Simulation summary

V3CoNi2 (P4/mmm) was studied in r2SCAN, where its net spin moment equals 0.00 μB per atom.
In experiments on IrSbS (Pca21), the volume is 18.23 Å³/atom (diffraction). IrSbS (P21/c) was studied in r2SCAN, where its average volume per atom equals 19.3 A^3/atom.
Within r2SCAN, Li5PaSe5 (C2/m) is found to have an average volume per atom of 23.4 A^3/atom.
Within r2SCAN, Rh2Ga3 (I4/mmm) is found to have a reflectance (λ = 450 nm) of 46 %, a reflectance (λ = 550 nm) of 42 %, a reflectance (λ = 633 nm) of 43 % and a reflectance (λ = 650 nm) of 44 %.
Zr4P3S (R-3m) was studied in r2SCAN, where its CIELAB lightness equals 75, its CIELAB a* equals 5, its b* value equals 10 and its C* value in CIELAB color space equals 11.
Mg2Ti3O8 (P63mc) was studied in HSE06, where its theoretical minimum direct energy gap equals 4.51 eV and its theoretical electronic band gap Eg with SOC included equals 4.39 eV.
KAlS2 (C2/c) was studied in r²SCAN+rVV10, where its electron m* at 14° relative to the a–b plane normal equals 0.29 mₑ, its electron m* at 14° relative to the a axis equals 0.37 mₑ and its electron effective mass along b equals 0.40 mₑ.
Within r2SCAN, ZrVP (Pnma) is found to have a density of electronic states at εF of 0.44 per eV per atom.
K4NdDy3Te8 (R-3m) was studied in r²SCAN+rVV10 shifted to the HSE06 gap (remark: 4f levels left out), where its theoretical energy difference ΔE (absorption onset minus band gap) equals 0.87 eV, its direct absorption onset at α = 10 μm⁻¹ equals 2.86 eV, its α_dir(589 nm) equals 0.079 per μm and its ideal solar cell efficiency for a 0.5 μm thick absorber with direct absorption only equals 7.7 %.
CrCoIr2 (Pmm2) was studied in r2SCAN, where its local magnetic moment on Cr equals -2.24 Bohr magnetons and its local magnetic moment on Co equals 1.90 Bohr magnetons.
Within r2SCAN, ScMn6AlGe5 (P-6m2) is found to have a number of 3d electrons per scandium atom in filled states of 1.9, a band center ε_3d − EF of occupied Sc states of -2.12 eV, a number of 3d electrons per manganese atom in filled states of 5.8, a band center ε_3d − EF of occupied Mn states of -2.33 eV, a number of 3p electrons per aluminum atom in filled states of 2.2 and a band center ε_3p − EF of occupied Al states of -3.79 eV.
Within r2SCAN, K3CoRh2Se6 (C2/m) is found to have an average Bader charge of K of 0.77 e, an average Bader charge of Co of 0.66 e, an average Bader charge of Rh of 0.36 e and an average Bader charge of Se of -0.62 e.
Within r2SCAN, Sr2Cu(SeO3)3 (P-1) is found to have a pressure coefficient of the band gap dE_g/dP of 2.9 meV/GPa, a theoretical change in band gap per unit volumetric strain of -0.14 eV, a theoretical derivative of the smallest direct gap with respect to ln V of -0.16 eV, a normalized volume derivative of the magnetic moment, (V/M)(dM/dV) of 0.01 and a bulk modulus of elasticity of 47.7 GPa.
Within r²SCAN+rVV10, Ag3TeSe2 (C2/m) is found to have a theoretical band gap Eg of 0.00 eV.
Within r2SCAN, PtS4F (P-1) is found to have a r2SCAN-calculated gap in the absence of spin-orbit effects of 1.88 eV.
Within r2SCAN, SrPdAl3 (I4mm) is found to have a mean Sr Bader volume of 18.7 Å^3, a mean Pd Bader volume of 33.3 Å^3 and a mean Al Bader volume of 17.5 Å^3.